Crystal & Space group & Case & Functional & Remark & Magnetic moment [μB/atom] & observed \\
\hline
intermetallic CoIrAl2 & Fm-3m, #225 & on the lattice of LiIrAl2 & PBEsol & - & 0.00 & - \\
L12 NiPt3 & - & - & PBEsol & doubtful & 0.32 & - \\
intermetallic PdFePt2Ni4 & Pmmm, #47 & - & r²SCAN & - & 0.93 & - \\
calcium iron fluoride CaFeF4 & I4/mcm, #140 & +1.2% biaxial strain in the (001) plane & PBEsol & - & 0.67 & - \\
nickel tantalum germanide Ni4Ta4Ge7 & I4/mmm, #139 & - & PBE & - & 0.00 & - \\
intermetallic Co2FeAl & Fm-3m, #225 & +1.5% uniaxial strain along [001], other dimensions held & PBE & - & 1.25 & unstrained Co2FeAl (Fm-3m): saturation moment per atom = 1.175 μB (polycrystal, 10 K, M-H loop) \\
zirconium vanadium oxide ZrVO4 & Pmc21, #26 & spins ferromagnetic & HSE03 & - & 0.17 & - \\
tungsten vanadium sulfide WV2S6 & - & nanosheet, on the lattice of WMo2S6 & LDA & - & 0.00 & - \\
lithium nickel silicide Li2Ni3Si & P4332, #212 & - & PBE & - & 0.00 & - \\
intermetallic EuNi9In2 & P4/mbm, #127 & - & PBE+U & - & 0.34 & - \\
intermetallic Fe2CuNi5 & Pmmm, #47 & +0.5% biaxial strain in the (001) plane & PBE & - & 1.11 & - \\
MnVAsBi & P3m1 & on the lattice of MnVAsSb & WC & - & 0.87 & - \\
potassium chromium arsenide KCrAs & P4/nmm, #129 & - & PBEsol & - & 0.00 & - \\
FeCo3 & Pm-3m & - & PBEsol & - & 1.78 & - \\
manganese nickel nitride Mn3NiN & P4/mmm, #123 & - & PBE & - & 0.93 & - \\
monoclinic Cr3Se4 & - & - & MS2 & - & 1.42 & - \\
rubidium nickel fluoride Rb3Ni2F7 & I4/mmm, #139 & - & PBE+U & - & 0.00 & - \\
FeInAsS & P4/nmm, #129 & - & PBE & - & 0.78 & - \\
V2SSe3 & P3m1 & +2% biaxial strain in the (0001) plane & r2SCAN+rVV10 & - & 0.32 & - \\
intermetallic Fe4CoPt3 & I4/mmm, #139 & - & PBE & - & 1.74 & - \\
vanadium tantalum molybdenum oxide V2TaMoO8 & Cmmm, #65 & -1.5% uniaxial strain along [100] & PBE & - & 0.41 & - \\
lanthanum osmium nickel boride La7Os2Ni2B9 & C2/m, #12 & - & PBE & - & 0.00 & - \\
titanium silicide TiSi2 & Fm-3m, #225 & - & r²SCAN & - & 0.27 & - \\
manganese bismuth telluride MnBiTe3 & C2/m, #12 & +1.5% shear strain between [001] and [010] & rev-vdW-DF2 & - & 0.00 & - \\